Calculated properties

orthorhombic-I ZrO2 in Pbca, #61 was studied in HSE06, where its theoretical smallest direct gap equals 5.52 eV. In the lab, ZrO2 (monoclinic, P21/c) shows a smallest direct gap of 5.3 eV (electron energy loss spectroscopy). Within r²SCAN+U, monoclinic MgMo3O6 in Pc, #7 is found to have a theoretical smallest direct gap of 1.17 eV. monoclinic RhHfO4 in P2_1/m, #11 was studied in r2SCAN, where its theoretical smallest direct gap equals 0.16 eV. Within r2SCAN, monoclinic SrCaMoO5 in P2_1/c, #14 is found to have a theoretical smallest direct gap of 2.99 eV. Sr2LaTaO6 in P-1 was studied in r2SCAN, where its theoretical smallest direct gap equals 4.71 eV. Within r²SCAN+rVV10, Zn3AlAs3 in Cm (no spin) is found to have a theoretical smallest direct gap of 0.63 eV. Within HSE06, trigonal Fe2InIrO6 in P-3m1, #164 is found to have a theoretical smallest direct gap of 1.28 eV. cubic Cs6MgGe6Si2 in Pa-3, #205 was studied in HSE06, where its theoretical smallest direct gap equals 2.20 eV, its volumetric mass density equals 3.41 g/cm^3 and its energy above the lowest-energy combination of other phases equals 9 meV atom⁻¹. Within r²SCANh, hexagonal Rb2Ba3Fe4WO13 in P6_3mc, #186 is found to have a theoretical smallest direct gap of 3.25 eV, a volumetric mass density of 5.69 g/cm^3 and an energy above the lowest-energy combination of other phases of 40 meV atom⁻¹. Within HSE06, cubic Mn2Fe2O7 in Fd-3m, #227 is found to have a theoretical smallest direct gap of 2.27 eV. rhombohedral BiSc3O6 in R3, #146 (no spin) was studied in r²SCAN+rVV10, where its theoretical smallest direct gap equals 3.36 eV. Within r2SCAN, monoclinic SrCoSb2S5 in P2_1/c, #14 is found to have a theoretical smallest direct gap of 1.15 eV. Within HSE06, monoclinic MnFeF5 in P2_1/c, #14 is found to have a theoretical smallest direct gap of 3.25 eV, a volumetric mass density of 3.67 g/cm^3 and an energy above the lowest-energy combination of other phases of 21 meV atom⁻¹. Within r²SCAN+U, ErMg2ScO5 in Pbam (no spin) (remark: 4f levels left out) is found to have a theoretical smallest direct gap of 4.29 eV. Within HSE06, triclinic Ba2Fe2O5 in P1, #1 is found to have a theoretical smallest direct gap of 3.07 eV and a theoretical SOC-corrected band gap of 3.05 eV. Within HSE06, chalcopyrite ZnSnAs2 is found to have a theoretical smallest direct gap of 0.76 eV. Experimentally, ZnSnAs2 (I-42d) has a band gap of 0.7 eV (polycrystal, thermal gap from Arrhenius slope of high-temperature conductivity). Within r2SCAN, orthorhombic Sr3CoNbN4 in Pnna, #52 is found to have a theoretical smallest direct gap of 0.65 eV. orthorhombic CsTaSeS2 in Cmc2_1, #36 was studied in HSE06, where its theoretical smallest direct gap equals 0.80 eV. orthorhombic AuSbF2 in Cmcm, #63 was studied in r2SCAN, where its theoretical smallest direct gap equals 1.31 eV. tetragonal Bi2O3 in P4_2, #77 was studied in r²SCANh, where its theoretical smallest direct gap equals 4.18 eV, its volumetric mass density equals 6.90 g/cm^3 and its energy above the lowest-energy combination of other phases equals 105 meV atom⁻¹. In the lab, Bi2O3 (α (bismite), P21/c) shows a density of 9.37 g/cm³ (calculated from unit cell, X-ray density). In the lab, Bi2O3 (β, tetragonal, P-421c) shows a band gap of 2.58 eV. Within r²SCAN+rVV10, GaNbMoO7 in P21/c is found to have a theoretical smallest direct gap of 2.11 eV. triclinic Zr6NS8O33F9 in P1, #1 was studied in HSE06, where its theoretical smallest direct gap equals 2.92 eV and its theoretical SOC-corrected band gap equals 2.92 eV. tetragonal Ge in P4_32_12, #96 was studied in HSEsol, where its theoretical smallest direct gap equals 1.05 eV, its volumetric mass density equals 5.99 g/cm^3 and its energy above the lowest-energy combination of other phases equals 151 meV atom⁻¹. In the lab, it shows a density of 5880 kg/m³, or 5.88 g/cm³ (γ, tP12, metastable, decompressed from high pressure). Within HSE06, trigonal La2MoO6 in P-3c1, #165 is found to have a theoretical smallest direct gap of 3.61 eV and a theoretical SOC-corrected band gap of 3.46 eV. When La2MoO6 (I-42m) is measured, the band gap is 3.65 eV (powder, absorption edge from reflection spectrum).